With PBEsol, we obtain for Li₅HCl₄ in I4/mmm, no. 139 a hole eff. mass (directional harmonic avg.) of 1.644 m0, an isotropic shear modulus μ (Hill approximation) of 23.67 GPa, a Young's modulus (Voigt–Reuss–Hill average) of 57.62 GPa, an elastic stiffness coefficient c11 of 70.13 GPa and an elastic stiffness coefficient c12 of 15.38 GPa.
With PBEsol, we obtain for Sr2NiWO6 in I4/m (-2% uniaxial strain along [001]) a hole eff. mass (directional harmonic avg.) of 0.705 m0, a maximum local spin moment of 1.564 μB, an energy relative to the unstrained structure of 3.064 meV/atom and a tension-positive uniaxial stress of -4.050 GPa. In experiments on Sr2NiWO6 (I4/m), the ordered moment is 1.9 μB (for Ni, give or take 0.2, at 1.5 K, by neutron diffraction, on a powder).
With PBEsol, we obtain for Ba4GeBr10 in I4/m (remark: doubtful) a hole eff. mass (directional harmonic avg.) of 0.907 m0.
Calculations on Zr₃HfSi₂C₆ in P3m1, no. 156 with rMS-RPBEl yield a hole eff. mass (directional harmonic avg.) of 0.592 m0.
Calculations on Sc2S3 in Fddd (-1.6% uniaxial strain along [001]) with PBEsol yield a hole eff. mass (directional harmonic avg.) of 0.388 m0, an energy relative to the unstrained structure of 1.820 meV/atom and a tension-positive uniaxial stress of -1.786 GPa.
Calculations on Mo₂S₂SeTe in P3m1, no. 156 (-3% biaxial strain in the (0001) plane) with rev-vdW-DF2 yield a hole eff. mass (directional harmonic avg.) of 1.703 m0, an energy relative to the unstrained structure of 27.61 meV/atom and a ⟨σ∥⟩ (tension positive) of -7.549 GPa.
Calculations on SrCaPd2O6 in Amm2 (-0.8% uniaxial strain along [010]) with r2SCAN yield a hole eff. mass (directional harmonic avg.) of 2.188 m0, an energy relative to the unstrained structure of 0.742 meV/atom and a tension-positive uniaxial stress of -2.259 GPa.
With optB88-vdW, we obtain for Cu₂MgF₁₂ in P4̄m2, no. 115 (remark: doubtful: the gap is so narrow that the bands may be inverted) a hole eff. mass (directional harmonic avg.) of 2.040 m0.
With optB88-vdW, we obtain for MgGaInO₄ in R3m, no. 160 (+1.6% biaxial strain in the (0001) plane) (remark: doubtful) a hole eff. mass (directional harmonic avg.) of 2.481 m0.
With r2SCAN, we obtain for SnLi₈GeO₈ in Amm2, no. 38 a hole eff. mass (directional harmonic avg.) of 1.568 m0.
Calculations on Hg₂Cd₂MgS₅ in R3m, no. 160 with PBEsol yield a hole eff. mass (directional harmonic avg.) of 0.180 m0.
Calculations on Al₅P₂As₂Sb in C2, no. 5 with TASK yield a hole eff. mass (directional harmonic avg.) of 0.404 m0.
Calculations on NbLu₂LiO₆ in P2₁/c, no. 14 (on the lattice of LiLa2NbO6) with r2SCAN (remark: doubtful) yield a hole eff. mass (directional harmonic avg.) of 3.391 m0.
Calculations on C₂₃H₁₂F₃NO₆S₄ in P1̄, no. 2 (at 2 GPa) with OFR2 yield a hole eff. mass (directional harmonic avg.) of 4.223 m0.
Calculations on CO in Pnma, no. 62 (at 2 GPa) with r²SCAN+D3(BJ) (remark: doubtful) yield a hole eff. mass (directional harmonic avg.) of 3.614 m0.
With LDA, we obtain for Sn2GeS6 in P-3m1 a hole eff. mass (directional harmonic avg.) of 0.592 m0.
With PBEsol, we obtain for ZnCsP in P6̄m2, no. 187 (-1.6% uniaxial strain along [1-100]) a hole eff. mass (directional harmonic avg.) of 0.256 m0, an energy relative to the unstrained structure of 2.076 meV/atom and a tension-positive uniaxial stress of -1.463 GPa.
Calculations on Sr₄Ba₂N₃H₃ in C2/m, no. 12 (+1.5% biaxial strain in the (010) plane, other dimensions held) with PBEsol (remark: doubtful) yield a hole eff. mass (directional harmonic avg.) of 1.648 m0.
With r2SCAN, we obtain for GaPd₂Ti₂Sb in Ama2, no. 40 a hole eff. mass (directional harmonic avg.) of 0.930 m0 and an energy relative to the ordered I4̄2d structure of -2.205 meV/atom.
With mBJ, we obtain for Sn3SiO8 in C222 (remark: doubtful) a hole eff. mass (directional harmonic avg.) of 3.402 m0.
With BEEF-vdW, we obtain for Rb₃K₃H₄F₂ in C2, no. 5 a hole eff. mass (directional harmonic avg.) of 1.629 m0.
Calculations on SnCdAg₂STe₃ in Cm, no. 8 (Cm order with 50% unlike pairs) with r2SCAN yield a hole eff. mass (directional harmonic avg.) of 0.204 m0 and a configurational energy relative to the ordered Cm structure containing 67% unlike pairs of 0.557 meV/atom.
Calculations on C10H6O6 in C2/c (at 3 GPa) with optB88-vdW yield a hole eff. mass (directional harmonic avg.) of 1.987 m0.
With r2SCAN, we obtain for RhRbS₂ in R3m, no. 160 a hole eff. mass (directional harmonic avg.) of 1.305 m0, an isotropic shear modulus μ (Hill approximation) of 37.75 GPa, a Young's modulus (Voigt–Reuss–Hill average) of 96.12 GPa, an elastic stiffness coefficient c11 of 136.8 GPa and an elastic stiffness coefficient c12 of 51.71 GPa.